Simulation summary

CaAl2S4 [I-4] | HSEsol | calculated smallest direct band-gap energy E_g,dir 5.06 eV | density 2.36 g/cm^3 | energy relative to competing phases 56 meV/atom [observed: CaAl2S4 (Fddd): optical gap 4.83 eV (at 13 K, by optical absorption, on a single crystal)]
orthorhombic chromium arsenate [Imma] | r2SCAN+U | calculated smallest direct band-gap energy E_g,dir 2.95 eV
monoclinic AsCoCrO5 [C2/c] | DFT-HSE06 | calculated smallest direct band-gap energy E_g,dir 3.93 eV | density 4.78 g/cm^3
tetragonal manganese selenate [I-4] | r2SCAN+U | calculated smallest direct band-gap energy E_g,dir 3.26 eV
NaAuS [P42/ncm] | DFT-PBE | calculated smallest direct band-gap energy E_g,dir 2.11 eV
monoclinic As4CsFO6 [C2/m] | DFT-HSE06 | calculated smallest direct band-gap energy E_g,dir 4.56 eV
monoclinic Li6S9Sb4 [C2/m] | DFT-HSE06 | calculated smallest direct band-gap energy E_g,dir 0.77 eV
trigonal CuLiS2Zn [P3m1] | r2SCANh | calculated smallest direct band-gap energy E_g,dir 1.66 eV | density 4.01 g/cm^3 | energy relative to competing phases 53 meV/atom
monoclinic CdH5IN2 [Cm] | DFT-HSE06 | calculated smallest direct band-gap energy E_g,dir 3.03 eV
Al3BC3 [P63/mmc] | DFT-r2SCAN | calculated smallest direct band-gap energy E_g,dir 2.70 eV
monoclinic LaO3SeTi [C2/m] | DFT-PBE | calculated smallest direct band-gap energy E_g,dir 0.43 eV
tetragonal bismuth zinc titanate [P4mm] | DFT-HSE06 | calculated smallest direct band-gap energy E_g,dir 3.46 eV | density 7.70 g/cm^3 | energy relative to competing phases 69 meV/atom
monoclinic CoF6K2Pd [P21/m] | DFT-PBE | calculated smallest direct band-gap energy E_g,dir 0.17 eV
orthorhombic FLiBe [Pnma] | r2SCAN0 | calculated smallest direct band-gap energy E_g,dir 12.40 eV | density 2.65 g/cm^3 | energy relative to competing phases -6 meV/atom
trigonal Ag3KTe2 [P321] | DFT-HSE06 | calculated smallest direct band-gap energy E_g,dir 1.87 eV
Rb3AgO [Pm-3m] | DFT-HSE06 | calculated smallest direct band-gap energy E_g,dir 1.08 eV | density 3.55 g/cm^3
Ba2Lu2ZrO7 [C2/m] | DFT-HSE06 | calculated smallest direct band-gap energy E_g,dir 4.34 eV | density 7.65 g/cm^3 | energy relative to competing phases 101 meV/atom
orthorhombic Li2SnTe4Tl2 [Fmm2] | DFT-HSE06 | calculated smallest direct band-gap energy E_g,dir 1.19 eV
kesterite copper cadmium germanium sulfide | DFT-HSE06 | calculated smallest direct band-gap energy E_g,dir 1.64 eV [observed: Cu2CdGeS4 (orthorhombic wurtzite-like, Pmn21): band gap 2.05 eV (quoted from earlier experiment)]
Sn2(BO3)Br [P321] | DFT-PBE | calculated smallest direct band-gap energy E_g,dir 2.80 eV
KBF4 [R3m] | PBE0 | calculated smallest direct band-gap energy E_g,dir 10.96 eV | density 2.33 g/cm^3 | energy relative to competing phases 27 meV/atom [observed: KBF4 (orthorhombic, Pnma): density 2.505 g/cm³]
MgBe3C2 [P4/nmm] | r2SCAN+rVV10 | calculated smallest direct band-gap energy E_g,dir 1.57 eV
monoclinic Ga2Li2SSe3 [P21] | DFT-PBE | calculated smallest direct band-gap energy E_g,dir 2.22 eV
monoclinic FO4PTe [Cc] | DFT-r2SCAN | calculated smallest direct band-gap energy E_g,dir 5.41 eV